Simulation summary

formula & space group & case & experiment & theory & remark & highest-frequency Γ mode without LO–TO splitting [cm⁻¹] \\
\hline
Au$_5$Ti & Cmmm, orthorhombic & pressurized to 15 GPa & - & EAM (force field) & without LO-TO splitting & 232 \\
NiPd$_2$Ta & P4/mmm, tetragonal & - & - & PBEsol & without LO-TO splitting & 225 \\
NbWHfC3 & P3m1 & - & - & rev-vdW-DF2 & without LO-TO splitting & 744 \\
CdMg$_7$O$_8$ & Cmmm, orthorhombic & - & - & r²SCAN & without LO-TO splitting & 645 \\
Y$_8$Si$_5$C & I$\bar{4}$, tetragonal & - & - & PBEsol & without LO-TO splitting & 355 \\
HfSc$_2$O & Cmmm, orthorhombic & - & - & PBEsol & without LO-TO splitting & 489 \\
InNaRb$_2$Cl$_4$ & P2/m, monoclinic & - & - & PET-OMat-S (machine-learned potential) & without LO-TO splitting & 157 \\
AgGaTe2 & I-42d & -1.5% biaxial strain in the (110) plane & - & r²SCAN & without LO-TO splitting & 207 \\
AlInPSb & Pmm2, orthorhombic & cell parameters taken from InAlAsSb & - & HSE06 & without LO-TO splitting & 369 \\
δ′-NbN & - & - & - & r²SCAN & without LO-TO splitting & 664 \\
GaAl3SeTe5 & Pm & - & - & rVV10 & without LO-TO splitting & 392 \\
Zn$_2$HgCd$_3$S$_6$ & P3m1, trigonal & - & - & PET-OMat-S (machine-learned potential) & without LO-TO splitting & 309 \\
CaRhNiPb2 & I-4m2 & - & - & HSE06 & without LO-TO splitting & 194 \\
CdHg3S4 & P-43m & on the lattice of MgHg3S4 & - & HSE06 & without LO-TO splitting & 294 \\
D022 VPd3 & I4/mmm & +2% biaxial strain in the (001) plane & - & MACE-MPA-0 (machine-learned potential) & without LO-TO splitting & 188 \\
La$_2$SrSe$_2$F$_4$ & I4/mmm, tetragonal & cell parameters taken from SrLa$_2$S$_2$F$_4$ & - & SevenNet-0+D3(BJ) (machine-learned potential) & without LO-TO splitting & 366 \\
PdAuCa$_2$ & P4/mmm, tetragonal & - & - & BLYP & without LO-TO splitting & 194 \\
SrI$_2$ & R$\bar{3}$m, rhombohedral & - & - & rev-vdW-DF2 & without LO-TO splitting & 134 \\
MgGeAs2 & I-42d & at 3 GPa & - & HSE06 & without LO-TO splitting & 314 \\
Zr3NiIn2 & P-3m1 & - & - & r²SCAN & without LO-TO splitting & 214 \\
Cu2HgSiSe4 & I-42m & - & - & HSE06 & without LO-TO splitting & 422 \\
CuAu-ordered GaCuSe$_2$ & - & - & GaCuSe2 (I-42d): highest zone-centre phonon = 257 cm⁻¹ (polarised infrared reflectivity) & r²SCAN & without LO-TO splitting & 261 \\
monoclinic Ag$_2$CO$_3$ & - & ε$_{biax}$ = +0.75% in the (010) plane & - & HSE06 & without LO-TO splitting & 1559 \\
Al$_2$ZnTi$_3$ & P4/mmm, tetragonal & - & - & HSE12 & without LO-TO splitting & 311 \\